Al2GaAs3 (No. 146); DD-RSH-CAM; calculated direct gap E_g,dir 1.991 eV
monoclinic Ba2BiTaO6, under biaxial strain of +2% in the (100) plane; HSE06 hybrid DFT; calculated direct gap E_g,dir 3.532 eV; vs experiment: Ba2BiTaO6 (R-3): band gap = 3.2 eV (film, 40 nm, optical absorption)
GaAl5As6 (No. 21); TASK; calculated direct gap E_g,dir 2.465 eV
OsSi4P4 (P1), -1.5% uniaxial strain along [010]; DFT-LDA; calculated direct gap E_g,dir 1.748 eV
BaAs (No. 189), using the BaSb cell parameters; M05-2X; calculated direct gap E_g,dir 3.096 eV
Sc4Ga3N7 (No. 166); GGA-PBEsol; calculated direct gap E_g,dir 0.804 eV
InNH2 (No. 160); RS-DDH; calculated direct gap E_g,dir 3.696 eV
Sr2Pb4Te5S (No. 12), using the Sr2Sn4Te5S cell parameters; DD-RSH-CAM; calculated direct gap E_g,dir 1.649 eV